First-principles data

V (Im-3m), at 7.5 GPa by EAM (force field) => volume 13.4 A^3/atom [observed: V (Im-3m) at ambient pressure: volume = 13.89 Å³/atom (diffraction)]
GeSi2O6 (C222), -2.4% biaxial strain in the (001) plane by PBE => strain energy 6.171 meV atom⁻¹, average in-plane normal stress (+ tensile, − compressive) -2.760 GPa